- monoclinic AsGaO4 in P21/c, #14: r2SCAN+rVV10 volume 9 Å³ per atom [experiment: AsGaO4 (P3121): volume = 13.63 Å³/atom (293 K, diffraction)]
- Cs2ZrCl6 in Fm-3m: DFT (r2SCAN) volume 32 Å³ per atom [experiment: volume = 31.50 Å³/atom (diffraction)]
- tetragonal B2BeNbZn in I-4m2, #119: DFT (r2SCAN) volume 10 Å³ per atom
- monoclinic CClEr in C2/m, #12: DFT (r2SCAN) volume 20 Å³ per atom
- Tl2CdSiSe4 in I-42m: r2SCAN+rVV10 volume 27 Å³ per atom
- orthorhombic CuO2Sr: vdW-DF-cx volume 14 Å³ per atom
- cubic LaLiS2 in Fd-3m, #227: DFT (r2SCAN) volume 24 Å³ per atom
- hexagonal Ge2PtSr2Zn in P-6m2, #187: DFT (PBEsol) volume 24 Å³ per atom